elemental ruthenium, at p = 8 GPa / DFT-PBE / density of states within about 0.2 eV of the Fermi energy 0.780 states/eV per atom / ⟨vF⟩ 6.921 10⁵ m/s
SnHgLi₂ (space group F-43m) / PW91 (remark: doubtful) / density of states within about 0.2 eV of the Fermi energy 0.125 states/eV per atom
fluorite-type CuAl₂ / DFT-PBE (remark: without LO-TO splitting) / highest Γ-point phonon frequency 272 cm^-1
sodium monoxide (space group Fm-3m) / HSE06@PBE / calculated energy band gap 3.4 eV
B33 ZrCu / RPBE / density of states within about 0.2 eV of the Fermi energy 1.000 states/eV per atom / ⟨vF⟩ 2.277 10⁵ m/s
AlGaO₃ (space group R-3), R-3 chemical order, 25% hetero-pairs / HSE06@PBE / calculated energy band gap 5.5 eV [experiment: AlGaO3 (alloy, R-3c): band gap = 6.45 eV (film, XPS energy-loss onset)]
Hf2ZrTiSe8 (space group I-42m) / DFT-PBEsol / D_calc 6.807 g/cm^3 / ⟨dNN⟩ 2.555 Å / cell length a 6.420 Å / c-axis lattice parameter 13.35 Å / avg. 1NN shell distance (Se site) 2.614 Å
WPO₅ (space group Pnma), -0.5% equibiaxial strain in (001) / DFT-PBEsol / longest W–X distance (X = first-shell neighbor) 2.007 Å / out-of-plane strain ε⊥ for the (001) orientation 0.617 %